DFT results

With PET-MAD-S 1.6 (machine-learned potential), we obtain for orthorhombic FeSe2 (+1.2% biaxial strain in the (100) plane) an average volume per atom of 16.8 Å³ per atom. Measurements on unstrained FeSe2 (Pnnm) find a volume of 16.61 Å³/atom (diffraction).

With LDA, we obtain for zinc-blende AlP [F-43m] (-1.6% biaxial strain in the (110) plane) an average volume per atom of 19.6 Å³ per atom.

Calculations on rock-salt ZrC (at 8 GPa) with PET-OMAD-S (machine-learned potential) yield an average volume per atom of 12.3 Å³ per atom. Experiment gives ZrC (Fm-3m) at ambient pressure a volume of 12.98 Å³/atom (298 K, diffraction).

Calculations on GaAl2AsN4 [I-42m] with PET-OMat-S (machine-learned potential) yield an average volume per atom of 12.1 Å³ per atom.